## CaGeS2 (Pm)
DFT (PBEsol) results
Debye temperature derived from elastic moduli: 332.5 K

## SnHf2S4Se2 (Cm)
HSE06+D3(BJ) results
formation energy: -1.31 eV per atom

## Sn3TiS5Se3 (R3m), with the lattice vectors of ZrSn3S5Se3
mBJ results
calculated direct band gap: 0.799 eV

## MgLaSn (P4/nmm)
DFT (PBEsol) results
density of states within about 0.2 eV of the Fermi energy: 0.875 states/eV per atom
G_Hill: 29.30 GPa
E_VRH: 74.76 GPa
C11: 99.07 GPa
C12: 33.72 GPa
C13: 39.61 GPa

## TlPbCsCl6 (P312)
GW (G0W0@HSE06) results
calculated VBM–CBM gap: 4.78 eV

## Mg2Cd2SeTe3 (P3m1)
r2SCAN meta-GGA results
remark: without LO-TO splitting
ω_max(Γ): 274 cm-1

## PdYLiGe (F-43m)
BEEF-vdW results
electron band mass: 0.36 m_e

## AlHg2CuTe4 (Cm)
HISS results
electron band mass: 0.10 m_e

## cesium bromodichloride (R-3m)
vdW-DF-cx results
formation energy: -1.49 eV per atom

## Al2Rh3Mo (P4/mmm)
HSE12s results
remark: without LO-TO splitting
ω_max(Γ): 400 cm-1

## zincblende magnesium telluride
r2SCAN meta-GGA results
average volume per atom: 33.7 A^3/atom
experiment: MgTe (P63mc): volume = 32.42 Å³/atom (diffraction)

## RuHf4 (I4/m), under 6 GPa
SevenNet-0 (machine-learned potential) results
lowest zone-center optical phonon frequency (negative if imaginary): 51.52 cm-1

## Mg2Cd2STe3 (P3m1)
DFT (PBEsol) results
B0: 41 GPa

## ZnBiS2Cl (C2/m)
DFT (PBEsol) results
average volume per atom: 20.9 A^3/atom

## caesium azide (R-3m)
PET-OMat-S (machine-learned potential) results
C11: 26.57 GPa
C12: 12.95 GPa
C13: 10.10 GPa
C33: 22.02 GPa
C44: -0.40 GPa

## SnPb2CaTe4 (P4/mmm), biaxially strained by +2.4% in the (001) plane, cell otherwise fixed
DFT (PBEsol) results
calculated direct band gap: 0.866 eV

## TiSrSb (I4/mmm)
DFT (PBEsol) results
average volume per atom: 26.7 A^3/atom

## SnPbSSe (Cm)
HSE06 hybrid DFT results
lowest zone-center optical phonon frequency (negative if imaginary): 35.77 cm-1

## Ru3Sb2 (P-3m1)
rSCAN results
density of states within about 0.2 eV of the Fermi energy: 0.702 states/eV per atom

## Mg3LiTlO4 (Cm)
r2SCAN meta-GGA results
remark: without LO-TO splitting
ω_max(Γ): 627 cm-1

## Al2In2P3Sb (Pmm2)
r2SCAN meta-GGA results
calculated density: 4.126 g/cm³
⟨dNN⟩: 2.494 Å
unit-cell parameter a: 4.121 Å
cell length b: 4.152 Å
lattice constant c: 11.72 Å
mean bond length between the Sb site and its 4 nearest neighbours: 2.685 Å

## MgAu2Ce (Fm-3m)
TASK results
remark: doubtful
avg. Fermi velocity vF: 3.575 10⁵ m/s

## La6Pb3O2 (I4/mmm)
TM results
formation energy: -1.47 eV per atom

## MoNbGe2Si2 (Amm2)
DFT-LDA results
density of states within about 0.2 eV of the Fermi energy: 0.308 states/eV per atom

## TiHf2CN (R3m)
PET-MAD-S 1.6 (machine-learned potential) results
lowest zone-center optical phonon frequency (negative if imaginary): 105.0 cm-1

## AgSr2O4 (I4/mmm)
HISS results
average volume per atom: 14.2 A^3/atom

## NbVN2 (P3m1)
r2SCAN meta-GGA results
average volume per atom: 11.8 A^3/atom

## Mo6Ti (R-3m)
r2SCAN meta-GGA results
calculated density: 9.477 g/cm³
⟨dNN⟩: 2.692 Å
unit-cell parameter a: 4.448 Å
lattice constant c: 19.13 Å
mean bond length between the Ti site and its 8 nearest neighbours: 2.741 Å

## InLa2NaTe4 (P2/m)
MACE-MPA-0 (machine-learned potential) results
G_Hill: 14.85 GPa
E_VRH: 37.45 GPa
VRH Poisson's ratio: 0.261
polycrystalline P-wave velocity: 2.978 km s⁻¹
polycrystalline shear wave velocity: 1.694 km s⁻¹
Debye temperature derived from elastic moduli: 168.0 K

## AlB2-type manganese diboride, uniaxial strain ε = +0.75% along [1-100]
DFT (PBEsol) results
magnetization M: 0.00 μB per atom
experiment: unstrained MnB2 (AlB2 type, P6/mmm): saturation moment per atom = 0.0833 μB (bulk magnetic measurements)

## AlRu3Ti2 (P4/mmm), under biaxial strain of +2.4% in the (001) plane
r2SCAN meta-GGA results
average volume per atom: 14.5 A^3/atom

## Al2Ga2Te3S3 (Cm)
r2SCAN+rVV10 results
formation energy: -0.71 eV per atom